Computed values

We ran PBEsol on tetragonal ordered ZrTa₁.₅Nb₀.₅N [P4mm] (+1.6% biaxial strain in the (001) plane) and found that its density of states within about 0.2 eV of the Fermi level is 0.605 states/eV per atom, its energy relative to the unstrained cell is 7.602 meV/atom and its mean in-plane stress, positive in tension is 4.984 GPa.
We ran TPSS on AsS2 [C2/m] and found that its mean electron mass is 0.37 electron masses.
We ran r²SCAN on Ti3SnO [Pm-3m] and found that its calculated band gap is 0.00 eV.
We ran SOGGA on hexagonal PuS (plutonium monosulfide) [P6₃/mmc] (started as wurtzite) and found that its net moment is 2.92 μB per atom.
When hexagonal SrHOF [P6₃mc] (+4.5% shear strain between [1-100] and [11-20]) is calculated with revM06, the calculated band gap is 8.05 eV.
We ran HSE06 on rhombohedral lutetium chromium aluminum oxide LuCr₂AlO₆ [R3] (on the lattice of ScCr2AlO6) and found that its elastic constant C44 is 132.8 GPa, its largest spin moment on one atom is 2.584 μB, its Poisson's ratio (Hill average) is 0.307, its longitudinal speed of sound in a polycrystal is 7.726 km/s, its transverse speed of sound in a polycrystal is 4.077 km/s and its elastic Debye temperature is 633.7 K.
In the lab, unstrained Cr3Ge (A15, Pm-3n) shows a band gap of 0 eV (a metal, no gap). We ran PBEsol+DMFT on cubic chromium germanide Cr₃Ge [Fm3̄m] (-0.5% biaxial strain in the (111) plane) and found that its calculated band gap is 0.00 eV.
We ran PET-MAD-S 1.6 (machine-learned potential) on Ag2CuAsTe4 [I-4] (remark: without LO-TO splitting) and found that its top optical phonon is 188 cm⁻¹.
When Zr3GaN [Cmcm] is calculated with PET-OMAD-S (machine-learned potential), the lowest optical phonon at the zone centre (negative if imaginary) is 101.5 cm⁻¹.
We ran GW (G₀W₀@r2SCAN) on trigonal ordered Zn₀.₅Hg₀.₅S₀.₅Se₀.₅ [P3m1] (-1.5% biaxial strain in the (10-10) plane) and found that its calculated smallest direct gap is 1.184 eV.
We ran PBEsol on monoclinic lanthanum nickel zinc oxide La₂NiZnO₆ [C2/m] and found that its volume is 11.3 Å³ per atom.
We ran r²SCAN on MoMnAs [P4/nmm] (-1.5% uniaxial strain along [100]) and found that its density of states within about 0.4 eV of the Fermi level is 0.563 states/eV per atom and its largest spin moment on one atom is 3.559 μB.
When rhombohedral KAlSnPbO₆ [R3] is calculated with SCAN (remark: doubtful: it includes the strain energy of another functional's geometry), the energy of formation is -1.87 eV per atom.
When tetragonal ordered PbS₀.₄Se₀.₂Te₀.₄ [I4mm] (+2.4% biaxial strain in the (110) plane) is calculated with MACE-MPA-0 (machine-learned potential), the energy relative to the unstrained cell is 7.976 meV/atom and the mean in-plane stress, positive in tension is 1.551 GPa.
When In5Ga2Sb7 [R3m] is calculated with SG4, the shear modulus (Hill average) is 20.58 GPa, the Young's modulus (Hill average) is 53.53 GPa, the elastic constant C11 is 75.14 GPa, the elastic constant C12 is 31.71 GPa, the elastic constant C13 is 27.18 GPa and the elastic constant C33 is 80.66 GPa.
When rhombohedral KPbBr₃ (potassium lead tribromide) [R3̄c] is calculated with mBEEF, the energy of formation is -1.47 eV per atom.
We ran HSE06 on orthorhombic Cu₂AlBS₄ [Fmm2] and found that its onset of strong absorption (10 per μm) is 4.211 eV, its reflectance at 589 nm is 18.44 %, its refractive index at 589 nm is 2.505, its extinction coefficient at 589 nm is 0.000, its refractive index at 193 nm is 2.913 and its extinction coefficient at 193 nm is 1.204.
When trigonal MnBeSeTe [P3m1] is calculated with r²SCAN, the net moment is 1.25 μB per atom.
Experiment gives unstrained BaTi2O5 (C2) a volume of 12.70 Å³/atom (293 K, diffraction). When orthorhombic BaTi₂O₅ (barium dititanate) [Pnma] (+1.5% biaxial strain in the (100) plane) is calculated with PBEsol, the volume is 13.7 Å³ per atom.
We ran rev-vdW-DF2 on trigonal hafnium zirconium vanadium sulfide HfZrVS₆ [P3m1] and found that its energy of formation is -1.43 eV per atom.
When hexagonal barium mercury silicide BaHgSi [P6₃/mmc] is calculated with r²SCAN, the bulk modulus is 46 GPa.
We ran PET-OMat-S (machine-learned potential) on Pb2SnZn2Se5 [I4mm] and found that its lowest optical phonon at the zone centre (negative if imaginary) is -113.0 cm⁻¹.
We ran PET-OMat-S (machine-learned potential) on tetragonal intermetallic NbCo₄Mo₅ [P4/mmm] (remark: doubtful: it relaxed to a cell whose proportions differ from the given one's by over 8%) and found that its volume is 14.0 Å³ per atom.
When MgLaNi4 [F-43m] (+3% biaxial strain in the (001) plane) is calculated with PBEsol, the volume is 14.8 Å³ per atom.